Computed values

According to PBE, K3AgCr2O8 (P-3m1) has a volume of 16.7 Å³ per atom.
At the r²SCAN level, ZrTaC2 (R-3m) shows a volume of 12.0 Å³ per atom.
At the r²SCAN level, GeTiO4 (F-43m) shows a volume of 22.9 Å³ per atom.
Measurements on unstrained SiC (P3m1) find a volume of 10.34 Å³/atom (diffraction). According to EDIP (force field), 10H-carborundum (P3m1) (uniaxial strain ε = -1.2% along [0001]) has a volume of 10.3 Å³ per atom.
According to PBE, TiVGe2 (Pmmm) has a volume of 15.3 Å³ per atom.
As measured, unstrained CV2 (Pbcn) has a volume of 10.99 Å³/atom (diffraction). According to GFN1-xTB (tight binding), CV2 (P-3m1) (ε_biax = +2.25% in the (0001) plane) has a volume of 11.1 Å³ per atom.
At the LDA level, CaMg14Nb (P-6m2) shows a volume of 21.7 Å³ per atom.
According to PBEsol, Hf3Ti2MoN6 (Pm) (ε_biax = -2.4% in the (010) plane) has a volume of 10.1 Å³ per atom.
According to PBE, CuAgN2O4 (Cm) has a volume of 16.3 Å³ per atom.
At the PBEsol level, La2FeScO6 (P4/mmm) shows a volume of 12.0 Å³ per atom.
At the PBE level, InAlNSb (P3m1) shows a volume of 22.7 Å³ per atom.
According to vdW-DF, Ba2SnTiO6 (P4/mmm) (pressurized to 8 GPa) has a volume of 13.7 Å³ per atom.
At the PET-OMat-S (machine-learned potential) level, ErScC4 (Pmmm) shows a volume of 9.9 Å³ per atom.
At the LDA level, W3MoO12 (P4/mmm) (-2% biaxial strain in the (110) plane) shows a volume of 13.2 Å³ per atom.
According to PBEsol, Ba3ZrTi2O9 (Pmm2) (-1% uniaxial strain along [001]) has a volume of 13.3 Å³ per atom.
According to rev-vdW-DF2, GaBS2 (P-6m2) (+1.2% biaxial strain in the (0001) plane) has a volume of 17.6 Å³ per atom.